{"formula": "ReB2-type RuB2", "sg": "P63/mmc", "case": "+2% uniaxial strain along [0001]", "experimental value": "unstrained RuB2 (Pmmn): volume = 8.97 Å³/atom (diffraction)", "xc": "r²SCAN+SOC", "volume [Å³/atom]": 9.0}
{"formula": "ZrNiCuSi₂", "sg": "No. 119", "xc": "AM05", "volume [Å³/atom]": 13.6}
{"formula": "Ca₂Pt₂CoNiP₄", "sg": "No. 21", "xc": "r2SCAN", "volume [Å³/atom]": 15.5}
{"formula": "Cr₆O", "sg": "No. 162", "xc": "LDA", "volume [Å³/atom]": 10.3}